At the DFT-LDA level, TiW2 (C2/m, #12) shows a theoretical energy gap of 0.00 eV.
At the DFT (PBEsol) level, AgCu2Sn (Pmmn, #59) shows a theoretical energy gap of 0.00 eV.
At the DFT-LDA level, ordered FeSe0.5Te0.5 (P4mm, #99) shows a theoretical energy gap of 0.00 eV.
At the HSE06@PBE level, BeCl2 (P-3m1) shows a theoretical energy gap of 7.19 eV.
As measured, bulk AlN (wurtzite, P63mc) has a band gap of 6.2 eV (298 K). According to PBE0@PBE, the (10-10) surface of layered hexagonal AlN (P63/mmc) (14.3 Å film) has a theoretical energy gap of 3.76 eV.
At the PBE0 level, MgHgZn4O6 (Cm, #8) shows a theoretical energy gap of 2.25 eV.
According to HSE06 hybrid DFT, the (110) zinc-blende TiC surface (F-43m, #216) (10.0 Å thin film) has a theoretical energy gap of 0.93 eV.
According to DFT-LDA, the (11-20) surface of Zn2SSe (R3m) (3.9 Å film) has a theoretical energy gap of 2.71 eV.
Experimentally, CdTe (F-43m) has a band gap of 1.5 eV (bulk). At the DFT-LDA level, CdTe shows a theoretical energy gap of 0.49 eV.
At the DFT (PBEsol) level, the (101) SrFe2As2 surface (I4/mmm, #139) (7.5 Å thin film) (remark: doubtful) shows a theoretical energy gap of 0.00 eV.
According to PBEsol+D3, Sn2F3I (Cmcm) has a theoretical energy gap of 2.26 eV.
At the DFT (PBEsol) level, TiAs2 (Pnnm) shows a theoretical energy gap of 0.00 eV.
Experimentally, bulk YNbO4 (monoclinic fergusonite, C2/c) has a band gap of 4.55 eV (powder, UV-vis diffuse reflectance). At the r2SCAN meta-GGA level, the (010) M-YNbO4 surface (10.9 Å thin film) shows a theoretical energy gap of 3.94 eV.
At the HSE06@PBE level, Ag2SbPS6 (Cm, #8) shows a theoretical energy gap of 1.66 eV.
According to PW91, a (100) film of PtSi (ca. 11 Å thick, outermost silicon exchanged for aluminum) has a theoretical energy gap of 0.00 eV.
According to PBE+D4, the (111) L12 AuAg3 surface (Pm-3m, #221) (9.6 Å thin film) has a theoretical energy gap of 0.00 eV.
At the SCAN level, vacancy-ordered double perovskite Rb2PdCl6 shows a theoretical energy gap of 1.47 eV.
In the lab, AlSb (phase not stated) shows a band gap of 1.6 eV (indirect, conduction minimum at X). According to DFT (PBEsol), AlSb (Cmcm, #63) has a theoretical energy gap of 0.00 eV.
At the PBE+D3(BJ) level, the (0001) NaBi3 surface (P6_3/mmc, #194) (8.4 Å thin film) shows a theoretical energy gap of 0.00 eV.
At the DFT (PBEsol) level, the (10-10) WTeO6 surface (R-3, #148) (7.3 Å thin film) shows a theoretical energy gap of 1.05 eV.
Experiment gives bulk BiTeCl (polar hexagonal layered, P63mc) a band gap of 0.7 eV (optical spectroscopy). At the GLLB-SC level, a sheet of BiTeCl (P6_3mc, #186) (2-layer) shows a theoretical energy gap of 2.14 eV.
At the DFT (PBEsol) level, a (0001) film of Te (about 14 Å thick, with S for the outermost Te) shows a theoretical energy gap of 0.00 eV.
In experiments on BAs (cubic, F-43m), the band gap is 1.81 eV. According to HSE06@PBE, BAs (P3m1) has a theoretical energy gap of 0.91 eV.
At the DFT (PBEsol) level, the (100) Pb3SSe2 surface (Immm, #71) (4.3 Å thin film) shows a theoretical energy gap of 1.58 eV.
At the PBE+D3 level, a sheet of MgSn3O4 shows a theoretical energy gap of 2.64 eV.
At the PBEsol+D3(BJ) level, ordered Al0.75Ga0.25P (P-43m, #215) shows a theoretical energy gap of 1.47 eV.
According to mBJ, Al4Sb2AsBi (I-42m, #121) has a theoretical energy gap of 1.28 eV.
In the lab, bulk Fe2TiO5 (Cmcm) shows a band gap of 2.2 eV. At the DFT (PBE) level, the (001) surface of Fe2TiO5 (Cmcm) (5.1 Å film) (remark: not the ground state) shows a theoretical energy gap of 0.00 eV.
According to DFT (PBE), the (010) AlNbO4 surface (Pbcn, #60) (11.3 Å thin film) has a theoretical energy gap of 2.73 eV.
At the BLYP level, ordered Mg0.2Zn0.8S0.2Se0.8 (R3m, #160) shows a theoretical energy gap of 1.49 eV.
Experimentally, FeSi (P213) has a band gap of 0.06 eV (B20, approximate value). At the DFT (PBEsol) level, epsilon-FeSi (remark: doubtful: the gap is so narrow that the bands may be crossed or inverted) shows a theoretical energy gap of 0.13 eV.
At the HSE06 hybrid DFT level, K4ZnP2 (R-3m) shows a theoretical energy gap of 1.58 eV.